Calculated properties

## Y-Fe-Au compound Y3Fe2Au (No. 123)
PET-OMat-S (machine-learned potential) results
elastic constant C44: 26.45 GPa
polycrystalline Poisson's ratio ν (Hill average): 0.320
polycrystalline longitudinal sound velocity: 3.862 km s⁻¹
polycrystalline transverse sound velocity: 1.989 km s⁻¹
elastic Debye temperature θD: 239.2 K

## SrMoF6 (strontium molybdenum fluoride) (No. 225)
MS-B86bl results
mean density of states in a window of roughly ±0.2 eV centred on EF: 0.995 states/eV per atom
electron spin polarization in an energy window around EF: 100 %
maximum local spin moment: 1.752 Bohr magnetons

## C4N4O4Ge (P21/c)
HSE06+D3(BJ) results
calculated minimum direct energy gap: 6.767 eV

## CrB2 (chromium boride) (No. 166)
DFT-r2SCAN results
E_f: -0.32 eV atom⁻¹
measured: CrB2 (P6/mmm): formation enthalpy = -119 kJ/mol, or -0.412 eV per atom (at 298 K, by solute-solvent drop calorimetry)

## Os4FeGa5 (P4/mmm), -1.6% biaxial strain in the (110) plane
PBEsol+DMFT results
long-time d-shell moment in the paramagnet (maximum over sites): 0.833 Bohr magnetons
largest instantaneous d-shell magnetic moment: 1.893 Bohr magnetons
ratio of the quasiparticle effective mass to the band mass: 1.357

## Mg-Y-Ag compound MgY2Ag (No. 46)
PET-OMAD-S (machine-learned potential) results
remark: doubtful: it relaxed to a cell whose proportions differ from the given one's by over 8%
volume: 24.6 Å³ per atom

## ZrIr6Al (P4/mmm), +2% uniaxial strain along [001]
BLYP results
mean density of states in a window of roughly ±0.2 eV centred on EF: 0.886 states/eV per atom

## Bi2Rb6SC4O16 (No. 203)
DFT-PBEsol results
lowest optical phonon frequency at Γ (imaginary shown as negative): -172.7 cm-1

## Ga2TiO5 (Cmcm)
revTPSS results
onset energy of strong light absorption (abs. coeff. 10/μm): 3.592 eV
reflectivity at 589 nm: 15.66 %
optical constant n at 589 nm: 2.310
extinction coefficient at 589 nm: 0.000
optical constant n at 193 nm: 2.355
extinction coefficient at 193 nm: 1.475

## In4AsPSb2 (I-4), +1.5% shear strain between [001] and [110]
DFT-HSE06 results
calculated energy band gap: 0.46 eV

## K4Cs2I5Br (No. 38), sheared by +3.6% between the [001] and [010] axes
MS2 results
calculated minimum direct energy gap: 4.424 eV

## AuZrP2 (P4/nmm)
DFT-PBEsol results
lowest optical phonon frequency at Γ (imaginary shown as negative): -87.08 cm-1

## HgMnSeTe (P3m1)
DFT-HSE06 results
remark: doubtful: it includes the strain energy of another functional's geometry
E_f: -0.54 eV atom⁻¹

## Cu-Au-Sn compound CuAuSn (No. 139), uniaxially strained by +3.6% along [100], zero transverse strain
DFT-HSE06 results
calculated energy band gap: 0.00 eV

## ordered GaTe0.5S0.5 (No. 123), at a pressure of 2 GPa
rSCAN results
mean density of states in a window of roughly ±0.2 eV centred on EF: 0.319 states/eV per atom
average Fermi velocity: 9.405 10⁵ m/s

## C4H10N4O2 (No. 14)
HSE06+BSE results
EB of the lowest-lying direct exciton: 1.427 eV
E_opt (first bright exciton): 4.723 eV
index of refraction n at a wavelength of 589 nm accounting for electron-hole attraction: 1.763